DFT results

- rubidium fluoroborate (space group Pnma), compare: elements: LDA volume in LDA 13.70 Å³ per atom, formation energy in LDA -3.242 eV per atom; vs expt.: volume 15.61 Å³/atom (diffraction), formation enthalpy -1880 kJ/mol, or -3.247 eV/atom
- LaYGe$_{3}$ (space group C222$_{1}$), compare: mixture: LDA volume in LDA 22.87 Å³ per atom, formation energy in LDA -0.801 eV per atom
- Sc$_{6}$Rh$_{8}$Pt$_{8}$Si$_{7}$ (space group Fm$\bar{3}$m), compare: elements: LDA volume in LDA 14.65 Å³ per atom, formation energy in LDA -1.084 eV per atom
- Ni$_{2}$GaAl (space group Fm$\bar{3}$m), compare: mixture: LDA volume in LDA 11.39 Å³ per atom, formation energy in LDA -0.572 eV per atom
- NaLi(N$_{3}$)$_{2}$ (space group C2/m), compare: mixture: LDA volume in LDA 11.15 Å³ per atom, formation energy in LDA -0.354 eV per atom
- TaRhP (space group Pnma), compare: mixture: LDA volume in LDA 13.63 Å³ per atom, formation energy in LDA -0.901 eV per atom
- Hf$_{3}$Ni$_{3}$Sb$_{4}$ (space group I$\bar{4}$3d), compare: mixture: LDA volume in LDA 17.63 Å³ per atom, formation energy in LDA -0.646 eV per atom
- Cs$_{2}$PdBr$_{3}$Cl (space group Amm2), compare: mixture: LDA volume in LDA 36.25 Å³ per atom, formation energy in LDA -1.300 eV per atom
- ThSnOS$_{2}$ (space group P4/nmm), compare: mixture: LDA volume in LDA 19.67 Å³ per atom, formation energy in LDA -2.134 eV per atom
- MnNiSn (space group F$\bar{4}$3m), compare: mixture: LDA volume in LDA 15.44 Å³ per atom, formation energy in LDA 0.048 eV per atom, largest moment on an atom in LDA 2.90 μB
- sodium chromate(VI) (space group Fd$\bar{3}$m), compare: structure: LDA volume in LDA 11.66 Å³ per atom, formation energy in LDA -2.137 eV per atom; vs expt.: Na2CrO4 (Cmcm): volume 13.84 Å³/atom (diffraction), formation enthalpy -1.9873 eV/atom (298 K)
- AlB2-type tantalum diboride, compare: mixture: LDA volume in LDA 8.85 Å³ per atom, formation energy in LDA -0.719 eV per atom; vs expt.: volume 8.90 Å³/atom (diffraction), formation enthalpy -209.3 kJ/mol (298 K)